formula & space group & method & volume [Å³ per atom] & observed \\
\hline
HgBe₁₅S₁₆ & I4̄3m & r2SCAN & 15.1 & - \\
Th₃Si₅ & P6̄2m & r2SCAN+rVV10 & 21.7 & - \\
NiPtGe & P6̄2m & r2SCAN & 13.5 & - \\
NdNiSb & P4/nmm & r2SCAN & 22.5 & - \\
Na₄BaO₃ & P6̄m2 & PBEsol & 15.8 & - \\
TaOF₃ & Cmcm & r2SCAN & 13.3 & - \\
NiAsP & Pmn2₁ & r2SCAN & 15.0 & - \\
monazite PrPO₄ & - & r2SCAN & 12.5 & volume 12.30 Å³/atom (diffraction) \\